Mn3SSe2 in C2/m (ε_biax = +4.5% in the (010) plane) was studied in GGA-PBEsol, where its largest local spin magnetic moment μ_spin equals 4.140 Bohr magnetons, its strain energy per atom equals 28.78 meV atom⁻¹ and its half-trace of the in-plane stress tensor (compression negative) equals 5.661 GPa.

Within GGA-PBE, CoSnO3 in R-3 (remark: not the ground state) is found to have a largest local spin magnetic moment μ_spin of 2.591 Bohr magnetons.

Within PBE+U, cubic CsMnF3 in Pm-3m is found to have a largest local spin magnetic moment μ_spin of 4.553 Bohr magnetons, an isotropic shear modulus μ (Hill approximation) of 34.53 GPa, a Hill-averaged Young's modulus of 88.13 GPa, a polycrystalline Poisson's ratio ν (Hill average) of 0.276, a polycrystalline longitudinal sound velocity of 4.816 km s⁻¹ and a vt (polycrystal) of 2.679 km s⁻¹. In experiments on CsMnF3 (Pm-3m), the ordered moment is 4.77 μB (for Mn, 10 K, neutron powder diffraction).

Within r²SCAN, Cs3MnCu2F9 in P4/mmm is found to have a largest local spin magnetic moment μ_spin of 4.500 Bohr magnetons.

Within vdW-DF, MnTiO2Br2 in Pmm2 (-1% biaxial strain in the (001) plane) is found to have a largest local spin magnetic moment μ_spin of 4.460 Bohr magnetons.

Sr2CoTeO6 in P21/c was studied in r²SCAN, where its largest local spin magnetic moment μ_spin equals 2.670 Bohr magnetons. Experimentally, Sr2CoTeO6 (P21/c) has an ordered moment of 2.15 μB (for Co, 2.9 K, neutron powder diffraction).

Li4MnCo3O8 in R-3m was studied in GGA-PBE, where its largest local spin magnetic moment μ_spin equals 1.975 Bohr magnetons.

Co2TeO6 in P42/mnm was studied in r²SCAN, where its largest local spin magnetic moment μ_spin equals 2.980 Bohr magnetons.

Within PBEsol0, spinel nickel germanate (ε_biax = +1.5% in the (001) plane) is found to have a largest local spin magnetic moment μ_spin of 1.704 Bohr magnetons. As measured, unstrained Ni2GeO4 (cubic, Fd-3m) has an ordered moment of 2.2 μB (for Ni, 4.2 K).

Within PBE+U, MnPbCO4 in Pnma is found to have a largest local spin magnetic moment μ_spin of 4.620 Bohr magnetons.

Within PBE+U, GaNiSr2O5 in Ima2 is found to have a largest local spin magnetic moment μ_spin of 1.610 Bohr magnetons.

Ca3Fe2W2O12 in Pm was studied in PBE+U, where its largest local spin magnetic moment μ_spin equals 4.320 Bohr magnetons.